First-principles data

According to r2SCAN, defect chalcopyrite HgAl2Te4 has a calculated band gap of 1.51 eV.
According to PBE, wurtzite ZnO (uniaxial strain ε = +0.75% along [0001]) has a calculated band gap of 0.81 eV. As measured, unstrained ZnO (wurtzite, P63mc) has a band gap of 3.2 eV.
At the r2SCAN level, BaGaGeH (P3m1) shows a calculated band gap of 0.55 eV.
At the WC level, RuIr (P-3m1) shows a calculated band gap of 0.00 eV.
According to HSE06@PBE, wurtzite AlN (P63mc) (uniaxial strain ε = +0.75% along [11-20]) has a calculated band gap of 5.47 eV. As measured, unstrained AlN (2H, P63mc) has a band gap of 6.2 eV (direct).
According to r2SCAN, RuNbN2 (P-3m1) has a calculated band gap of 0.00 eV.
According to HSE06@PBE, BAlP2 (R3m) has a calculated band gap of 1.17 eV.
At the HSE06 level, rock-salt SrTe (Fm-3m) shows a calculated band gap of 2.47 eV. Experiment gives it a smallest direct gap of 3.6 eV (optical spectroscopy).
According to SCAN, rock-salt LaS (Fm-3m) has a calculated band gap of 0.00 eV. In experiments on it, the band gap is 0 eV (a metal, no gap).
According to GW (G0W0@PBE), cubic Rb2Se (-1.2% equibiaxial strain in (001)) has a calculated band gap of 3.33 eV.
At the PBEsol+D3(BJ) level, zinc-blende BP (F-43m) (-1.2% equibiaxial strain in (001)) shows a calculated band gap of 0.92 eV. Measurements on unstrained BP (adamantine, F-43m) find a band gap of 2.0 eV (300 K).
According to PBE, NbP (Cmcm) has a calculated band gap of 0.00 eV. Experiment gives NbP (non-centrosymmetric tetragonal, I41md) a band gap of 0 eV (metallic, no gap).
At the HSE06+D3(BJ) level, Au2S (Pn-3m) (at a pressure of 4 GPa) shows a calculated band gap of 2.70 eV.
At the MS2 level, Pd2Cd3 (P-3m1) shows a calculated band gap of 0.00 eV.
According to GW (G0W0@PBE), c-BAs (+2.4% equibiaxial strain in (110)) has a calculated band gap of 1.59 eV. Experimentally, unstrained BAs (cubic (zinc blende), F-43m) has a band gap of 1.82 eV (single crystal, 300 K, UV-visible absorption).
At the r2SCAN level, Ga2AlAs3 (I-4m2) (uniaxial strain ε = +0.75% along [100]) shows a calculated band gap of 1.31 eV.
According to PBEsol, hexagonal La2O2S (at a pressure of 8 GPa) has a calculated band gap of 3.08 eV.
According to PBE, antifluorite Li2Te (at a pressure of 1.5 GPa) has a calculated band gap of 2.40 eV.
According to WC, LiBaAs (P-6m2) has a calculated band gap of 0.49 eV.
At the HSE06@PBE level, CsRbF2 (P4/mmm) shows a calculated band gap of 7.23 eV.
At the PBE level, Nb2InC MAX phase (P63/mmc) shows a calculated band gap of 0.00 eV. Experimentally, it has a band gap of 0 eV (a metal, no gap).
According to PBE, TiNbH4 (P4/mmm) has a calculated band gap of 0.00 eV.
According to PBEsol+D3(BJ), Sr2Pb (Pnma) has a calculated band gap of 0.00 eV.
According to PBE, TaNbC (P3m1) (on the lattice of TaNbN) has a calculated band gap of 0.00 eV.
According to mBJ, Na2HgO2 (I4/mmm) has a calculated band gap of 3.08 eV.
According to PBE, c-BN (at a pressure of 6 GPa) has a calculated band gap of 4.48 eV. In experiments on BN (cubic, F-43m) at ambient pressure, the band gap is 6.5 eV.
According to PBE0@PBE, Ga2AlN3 (I-4m2) has a calculated band gap of 4.40 eV. When Ga2AlN3 (alloy, P63mc) is measured, the band gap is 4.09 eV (film, photoluminescence peak).
At the HSE06 level, InAlSb2 (P-4m2) (-1.5% equibiaxial strain in (001)) shows a calculated band gap of 1.34 eV.
According to HSE06@PBE, B2AsSb (R3m) (at a pressure of 4 GPa) has a calculated band gap of 1.20 eV.
According to GW (G0W0@PBE), NaMgAs (P4/nmm) (+2% biaxial strain in the (001) plane, other dimensions held) has a calculated band gap of 1.72 eV.
According to r2SCAN, L12-ordered Au3Cu has a calculated band gap of 0.00 eV. Experiment gives it a band gap of 0 eV (ordered L1_2, metallic, no gap).
According to PBEsol+D3(BJ), AlBNAs (R3m) (uniaxial strain ε = -2% along [0001]) has a calculated band gap of 0.26 eV.